Computed values

formula, space group, case, theory, remark, result, expt.
rhombohedral TiCuAl2, "R-3m, No. 166", -, PBEsol, -, density of states within about 0.2 eV of the Fermi level 0.760 states/eV per atom, -
orthorhombic Ce2CoIr3B4C2, "C222, No. 21", -, MACE-MPA-0 (machine-learned potential), -, formation energy -0.61 eV/atom, -
NiAs-type PtSn, P63/mmc, "Au substituting for Sn, 1 in 16", PBEsol, -, substitution energy 1.33 eV, -
zircon-type LaVO4, -, -, HSE06, -, computed widest gap near the Fermi level 4.577 eV; computed gap between filled and empty levels 4.577 eV, "LaVO4 (P21/c): optical gap 3.4 eV (roughly, from a Tauc plot that assumes an indirect gap, at room temperature, by diffuse reflectance, on a polycrystal)"
tetragonal Sr2Fe2OSe2F2, "I4/mmm, No. 139", -, PBEsol+DMFT, -, largest lasting moment of a d shell in the paramagnet 3.808 μB; largest instantaneous moment of a d shell 3.836 μB, -
Ti3AlO, Cmcm, "neutral Al vacancy, 30-atom cell, from the pure elements", AM05, doubtful: it includes the strain energy of another functional's geometry, formation energy 3.10 eV, -
CuGa2Te4, I-42m, "neutral Ga-on-Te antisite, 35-atom cell, from the pure elements", PBEsol, -, formation energy 1.03 eV, -
KHBr2, I4/mcm, "(100) surface, 14.5 Å film", HSE06, -, computed smallest direct gap 5.572 eV, -
orthorhombic Fr2NiH3F, "Fmm2, No. 42", -, PBEsol, -, formation energy -0.70 eV/atom, -
trigonal Zr3NbGa2C2, "P3m1, No. 156", "neutral gallium-site vacancy (V(Ga)) (next to 6 Ga, 3 Nb and 3 Zr), supercell size: 32 atoms", r2SCAN, -, density of states within about 0.4 eV of the Fermi level 0.420 states/eV per atom, -
trigonal SrMgCu2Zn2, "P-3m1, No. 164", "(11-20) face, 6.4 Å thick", r2SCAN, doubtful, density of states within about 0.2 eV of the Fermi level 0.644 states/eV per atom, -
tetragonal Ti2ZnSn, "I4/mmm, No. 139", "(100) face, 8.0 Å thick", r2SCAN+D3(BJ), -, density of states within about 0.2 eV of the Fermi level 0.989 states/eV per atom, -
cubic Cs2ScAgF6, "Fm-3m, No. 225", -, PBEsol, -, volume 17.7 Å³/atom, -
Ti2Nb3Ru5, -, "slab cut parallel to the (100) plane, ≈13-Å-thick layer, film plane {211} in the underlying cubic frame", PBEsol, -, density of states within about 0.2 eV of the Fermi level 0.767 states/eV per atom, -
hexagonal Mg2FeGa3, "P63/mmc, No. 194", "(10-10) face, 4.5 Å thick", MACE-MPA-0 (machine-learned potential), -, surface energy 0.70 J/m2, -
trigonal Hf3Ta2NbC6, "P3m1, No. 156", "vanadium incorporated on the tantalum sublattice (site 1 of 2), 1 out of 6", HSE06, doubtful: it includes the strain energy of another functional's geometry, substitution energy 1.02 eV, -